Computed values

BaSnF4 (P4/nmm), +3% uniaxial strain along [110], other dimensions held | PBE+D3(BJ) | lowest optical phonon frequency at Γ (imaginary shown as negative) -32.94 cm^-1 | one-third of the trace of the high-frequency dielectric tensor 3.093 | isotropically averaged refractive index n(λ → ∞) 1.759
cubic NiHfGe (F-43m), +1% biaxial strain in the (001) plane | PBE | lowest optical phonon frequency at Γ (imaginary shown as negative) 182.1 cm^-1
Pb2ZrTiO6 (I4mm), +0.75% biaxial strain in the (001) plane | PBEsol | lowest optical phonon frequency at Γ (imaginary shown as negative) -38.58 cm^-1 | one-third of the trace of the high-frequency dielectric tensor 6.917 | isotropically averaged refractive index n(λ → ∞) 2.630 | birefringence n_∥ − n_⊥ relative to the optic axis -0.047; vs experimental value: PbZr0.5Ti0.5O3 (alloy, P4mm): refractive index = 2.54 (film, ellipsometry at 633 nm); PbZr0.5Ti0.5O3 (perovskite, P4mm): electronic permittivity = 5.64 (film, spectroscopic ellipsometry)
trigonal Al3CoIr4 (P3m1) | PET-OMat-S (machine-learned potential) | lowest optical phonon frequency at Γ (imaginary shown as negative) 42.21 cm^-1
rhombohedral Pb2CGe (R3m) | PET-OMat-S (machine-learned potential) | lowest optical phonon frequency at Γ (imaginary shown as negative) 14.91 cm^-1
InTe (P-6m2) | PBE+D3(BJ) | lowest optical phonon frequency at Γ (imaginary shown as negative) 17.16 cm^-1
rutile tin dioxide | PBE | lowest optical phonon frequency at Γ (imaginary shown as negative) 110.5 cm^-1
orthorhombic SnZrSr2O6 (Amm2) | rigid-ion Morse (force field) (remark: doubtful) | lowest optical phonon frequency at Γ (imaginary shown as negative) 81.07 cm^-1
W4Mo (R-3m) | PBEsol | lowest optical phonon frequency at Γ (imaginary shown as negative) 163.2 cm^-1
cubic WHf3C4 (Pm-3m) | MACE-MPA-0 (machine-learned potential) | lowest optical phonon frequency at Γ (imaginary shown as negative) 122.7 cm^-1
zircon-type scandium phosphate (I4_1/amd), +2% biaxial strain in the (001) plane | PBE | lowest optical phonon frequency at Γ (imaginary shown as negative) 134.4 cm^-1 | one-third of the trace of the high-frequency dielectric tensor 3.753 | isotropically averaged refractive index n(λ → ∞) 1.937 | birefringence n_∥ − n_⊥ relative to the optic axis 0.180
trigonal CdZn2Mg3Se6 (P31m) | PBEsol+U | lowest optical phonon frequency at Γ (imaginary shown as negative) 46.97 cm^-1
tetragonal InAl (P4/mmm), +3% uniaxial strain along [001] | PBE | lowest optical phonon frequency at Γ (imaginary shown as negative) 89.60 cm^-1
MoS2 (molybdenum disulfide), two-dimensional (2D) nanosheet | PBE | lowest optical phonon frequency at Γ (imaginary shown as negative) 276.1 cm^-1
hexagonal NbZrN2 (P-6m2) | PBEsol | lowest optical phonon frequency at Γ (imaginary shown as negative) 163.9 cm^-1
CdZn2S2Te (P3m1) | PET-OMat-S (machine-learned potential) | lowest optical phonon frequency at Γ (imaginary shown as negative) 22.72 cm^-1